Calculated properties

YSAG (Y3Sc2Al3O12); DFT-HSE06; calculated smallest direct band-gap energy Eg,dir 6.14 eV; calculated Eg (with SOC) 6.14 eV [experimental value: band gap 6.0 eV (garnet, 298 K)]
Al3 Ga1 N4 [Pmn2_1]; DFT-HSE06; calculated smallest direct band-gap energy Eg,dir 4.98 eV; mass density 4.04 g/cm3; energy relative to competing phases 2 meV per atom [experimental value: Al3 Ga1 N4 (alloy, P63mc): band gap 5.2 eV (film, doped, 295 K, photoluminescence)]
Mo1 O7 Te2 [P2_1/c]; DFT-HSE06; calculated smallest direct band-gap energy Eg,dir 4.06 eV; calculated Eg (with SOC) 3.96 eV
Cd1 Li2 S8 Sn3 [R-3m], spin polarization neglected; DFT-r2SCAN; calculated smallest direct band-gap energy Eg,dir 1.09 eV